Crystal	Space group	System	Method	Remark	Result	measured
NbWCr₂N₂	P4/nmm, tetragonal	-1.5% (100) biaxial strain	DFT (PBE)	-	calculated band gap Eg 0.00 eV	-
SrCoSeO₂	P4/mmm, tetragonal	-	DFT (PBE)	-	highest spin magnetic moment among all atomic sites 2.021 μ_B	-
HfWO₅	Pmn2₁, orthorhombic	-	r2SCAN+rVV10	doubtful: it includes the strain energy of another functional's geometry	formation energy per atom -2.89 eV per atom	-
PbBeS₂	R3̄m, rhombohedral	-	DFT (PBEsol)	-	density 6.445 g/cc; average nearest-neighbor distance 2.519 Å; a-axis lattice constant 3.590 Å; unit-cell edge length c 19.41 Å; average nearest-neighbor distance at the 6-coordinate Be site 2.386 Å	-
ordered Sn₀.₅Si₀.₅O₂	F4̄3m, cubic	-	DFT-LDA	-	formation energy per atom -2.21 eV per atom	-
FeCoO₂	P3m1, trigonal	uniaxial [0001] strain of -1.5%	MACE-MPA-0 (machine-learned potential)	-	atomic volume 10.6 Å^3/atom	-
ordered HgS₀.₈Se₀.₂	Imm2, orthorhombic	-	r2SCAN meta-GGA	-	atomic volume 26.8 Å^3/atom	-
SrCaRu₂O₆	I4̄2m, tetragonal	uniaxial [100] strain of -3%	SevenNet-l3i5 (machine-learned potential)	-	strain energy per atom 4.641 meV/atom; uniaxial stress σ (positive in tension) -4.063 GPa	-
NbZr₅N₆	C2/m, monoclinic	-	DFT (PBE)	-	N(E) within ~0.4 eV of EF 0.358 states/eV per atom	-
WMoNi2	Pmm2	-	DFT (PBEsol)	-	longest W bond length in the first coordination shell 2.717 Å	-
rock salt TiN	-	(001) in-plane biaxial strain of +2%, no out-of-plane cell relaxation	DFT (PBE)	-	N(E) within ~0.2 eV of EF 0.452 states/eV per atom; Fermi-surface average of vF 6.683 10⁵ m/s; strain energy per atom 14.66 meV/atom; mean in-plane stress (negative in compression) 12.56 GPa	-
Pb₂HfTiO₆	P4mm, tetragonal	-	r2SCAN meta-GGA	-	harmonic mean of the directional hole effective masses 0.575 m0	-
HfTi₂IrSi₄	Pm, monoclinic	+2.4% (001) biaxial strain	DFT (PBE)	-	calculated band gap Eg 0.00 eV	-
ordered VSe₀.₅S₀.₅	Pmmn, orthorhombic	(010) in-plane biaxial strain of +1.6%, no out-of-plane cell relaxation	DFT (PBEsol)	doubtful	strain energy per atom 6.172 meV/atom	-
NbSnS2Se2	-	sheet	DFT-LDA	-	N(E) within ~0.2 eV of EF 0.457 states/eV per atom	-
In₃PAs₂	I4̄m2, tetragonal	-	r2SCAN meta-GGA	-	density 5.278 g/cc; average nearest-neighbor distance 2.606 Å	-
wurtzite GaP	P63mc	-	MACE-MPA-0 (machine-learned potential)	-	atomic volume 21.0 Å^3/atom	GaP (F-43m): volume = 20.24 Å³/atom (diffraction)
L12 Ni₃In	-	-	PET-OMat-S (machine-learned potential)	-	formation energy per atom -0.05 eV per atom	Ni3In (P63/mmc): formation enthalpy = -0.122 eV per atom (at 298 K)
ordered Sc₀.₅In₀.₅N	P4/mmm, tetragonal	-	DFT (PBE)	-	bulk modulus 177 GPa	-
HfNbN2	P-6m2	+0.5% biaxial strain in the (0001) plane	PET-OMat-S (machine-learned potential)	-	atomic volume 11.3 Å^3/atom	-
TaRuC₂	P4/mmm, tetragonal	-	PET-OMat-S (machine-learned potential)	-	single-crystal elastic constant C44 63.05 GPa; Poisson's ratio νH in the Hill approximation 0.351; longitudinal sound speed in the polycrystalline material 6.037 km/s; transverse acoustic velocity vT in polycrystalline form 2.896 km/s; Debye temperature from elastic wave velocities 440.3 K	-
FePd	R-3m	-3% biaxial strain in the (10-10) plane, other dimensions held	MEAM (force field)	-	strain energy per atom 31.08 meV/atom; mean in-plane stress (negative in compression) -13.21 GPa	-
MgCo₆Ge₆	P6/mmm, hexagonal	-	DFT (PBEsol)	-	atomic volume 12.7 Å^3/atom	volume = 13.27 Å³/atom (diffraction)
SnSi2	I-4m2	-	DFT (PBEsol)	-	atomic volume 24.4 Å^3/atom	-